In experiments on unstrained SiO2 (quartz, P3121), the band gap is 9.0 eV (approximate). We ran HSE06@PBE on β-tridymite SiO₂ (P6₃/mmc, #194) ((101̄0) biaxial strain, ε = -1.6%) and found that its theoretical band gap is 7.2 eV.
We ran MACE-MPA-0 (machine-learned potential) on tetragonal Ag1 In1 O6 Zr2 (I4̄2m, #121) and found that its cell volume per atom is 14 Å3/atom.
When hexagonal Cd1 Hf1 In2 O6 (P6̄m2, #187) is calculated with MACE-MPA-0 (machine-learned potential), the enthalpy of formation is -2.0 eV/atom.
We ran MACE-MPA-0 (machine-learned potential) on tetragonal Hg1 Mg2 O4 Zn1 (P4mm, #99) and found that its cell volume per atom is 12 Å3/atom.
We ran AM05+U on Ag3NbS4 (P-43m) and found that its cell volume per atom is 26 Å3/atom.
When tetragonal Hf1 O6 Pb2 Sn1 (P4/mmm, #123) is calculated with DFT-HSE06, the theoretical band gap is 3.6 eV.
When a 2D form of Co1 Ni1 O4 (uniaxial ε = +1% along the shortest lattice translation) is calculated with DFT-PBE, the electron work function is 7.7 eV.
We ran GFN1-xTB (tight binding) on monoclinic Mo1 S1 Se3 W1 (Cm, #8) and found that its theoretical band gap is 1.2 eV.
When rhombohedral Au1 Co1 In4 (R3̄m, #166) ((101̄0) biaxial strain, ε = +1.2%) is calculated with DFT-PBE, the a is 4.511 angstrom, the unit-cell parameter c is 22.78 angstrom, the mass per unit volume is 8.773 g/cc, the average nearest-neighbour interatomic distance is 2.694 angstrom, the shortest In nearest-neighbour distance is 2.632 angstrom and the longest center-to-vertex distance in the In coordination polyhedron is 3.223 angstrom.
As measured, unstrained GaS (hexagonal, P63/mmc) has an electronic permittivity of 6.7 (in the basal plane). When GaS (P63mc) (on the lattice of GaSe) is calculated with PBE+D3(BJ) (remark: doubtful), the average high-frequency dielectric constant is 6.131.
When BaTaNb2O6 (Amm2) is calculated with DFT (LDA), the cell volume per atom is 13 Å3/atom.
When orthorhombic As2 K1 Mn1 Rb1 (Cmcm, #63) is calculated with DFT-PBE, the max. atomic spin moment ms is 3.230 μB.
When tetragonal As3 Ga2 In4 Sb3 (P4̄m2, #115) (+1% uniaxial deformation along [110]) is calculated with PET-OMAD-S (machine-learned potential), the E_strained − E_unstrained is 0.374 meV per atom and the uniaxial stress σ (positive in tension) is 0.419 GPa.
When trigonal S3 Se1 Sn1 Zr1 (P3m1, #156) is calculated with PBE+D3(BJ) (remark: doubtful), the mean density of states in a window of roughly ±0.2 eV centred on EF is 0.152 states/eV per atom.
We ran vdW-DF-cx on rhombohedral Sb2 Te3 (R3̄m, #166) and found that its second-order elastic constant C44 is 41.80 GPa and its Poisson's ratio (Hill) is 0.255.
When cubic Ge1 Ti1 (Fm3̄m, #225) is calculated with DFT-PBE (remark: without LO-TO splitting), the highest phonon wavenumber at q = 0 (without LO–TO splitting) is 287 1/cm.
We ran PET-MAD-S 1.6 (machine-learned potential) on tetragonal Hf1 O8 Si2 Zr1 (I4̄m2, #119) (-1.2% uniaxial deformation along [100]) and found that its E_strained − E_unstrained is 1.870 meV per atom and its uniaxial stress σ (positive in tension) is -4.681 GPa.
When tetragonal Br1 Cl1 F2 Pb2 (P4mm, #99) (+3% uniaxial deformation along [100]) is calculated with DFT-r2SCAN, the effective mass of electrons is 0.45 m₀.
When rhombohedral Au1 Mn2 Ni1 Sb2 (R3m, #160) is calculated with DFT-PBEsol, the mean density of states in a window of roughly ±0.2 eV centred on EF is 0.272 states/eV per atom, the spin polarisation near the Fermi level is 30.24 % and the max. atomic spin moment ms is 3.875 μB.
We ran DFT (LDA) on trigonal Au1 Cu1 Sn2 (P3m1, #156) and found that its cell volume per atom is 20 Å3/atom.
When 2H-SiC (P6₃mc, #186) (initialized in the wurtzite phase) is calculated with GFN1-xTB (tight binding), the total-energy difference E − E_C2/m is -441.8 meV per atom.
We ran PBE+U on orthorhombic Ba1 O6 V2 (C222, #21) and found that its cell volume per atom is 17 Å3/atom.
When tetragonal Co8 Mo1 Nb3 (P4̄m2, #115) is calculated with DFT-PBE, the mean density of states in a window of roughly ±0.4 eV centred on EF is 1.609 states/eV per atom, the spin polarisation near the Fermi level is -10.04 % and the max. atomic spin moment ms is 0.488 μB.
We ran DFT (LDA) on orthorhombic Fe1 Li3 N2 (Ibam, #72) and found that its mean density of states in a window of roughly ±0.4 eV centred on EF is 0.430 states/eV per atom and its max. atomic spin moment ms is 0.031 μB.
When tetragonal ordered Sn₀.₅Si₀.₅S₂ (I4̄, #82) is calculated with PBE0@PBE, the theoretical minimum direct band gap is 4.014 eV.
We ran rev-vdW-DF2 on trigonal Mo1 S1 Te3 W1 (P3m1, #156) (+2% uniaxial deformation along [112̄0]) and found that its a is 3.442 angstrom, its unit-cell parameter c is 13.62 angstrom, its mass per unit volume is 8.160 g/cc, its average nearest-neighbour interatomic distance is 2.629 angstrom, its shortest S nearest-neighbour distance is 2.457 angstrom and its longest center-to-vertex distance in the S coordination polyhedron is 2.474 angstrom.
Measurements on ZrO2 (monoclinic, P21/c) find a formation enthalpy of -1100.6 kJ/mol (298 K). We ran SevenNet-0 (machine-learned potential) on orthorhombic-I ZrO2 (Pbca) and found that its enthalpy of formation is -3.4 eV/atom.
We ran LDA+U on tetragonal Ge1 Hf1 O4 (P4̄m2, #115) (remark: doubtful) and found that its hole effective mass (harmonic mean over directions) is 1.545 m₀.
We ran DFT-PBEsol on Pb2ZrTiO6 (P4/mmm) (remark: without LO-TO splitting) and found that its highest phonon wavenumber at q = 0 (without LO–TO splitting) is 741 1/cm.
When GaAlP2 (P3m1) is calculated with MACE-MPA-0 (machine-learned potential), the cell volume per atom is 21 Å3/atom.
Experiment gives unstrained Cu1 O1 (C2/c) a volume of 10.13 Å³/atom (diffraction). When tetragonal Cu1 O1 (P4₂/mmc, #131) (-1.5% uniaxial deformation along [001]) is calculated with DFT-PBE, the cell volume per atom is 11 Å3/atom.
We ran DFT-PBEsol on orthorhombic Ge1 O8 Zr3 (Amm2, #38) and found that its effective mass of electrons is 0.75 m₀.